According to r2SCAN+rVV10, UO (Fm-3m) has a volume of 14 Å3/atom. When it is measured, the volume is 14.89 Å³/atom (diffraction). According to MS2, CsTmCdTe₃ (Cmcm) has a volume of 37 Å3/atom. Experiment gives CsTmCdTe3 (Cmcm) a volume of 36.54 Å³/atom (293 K, diffraction).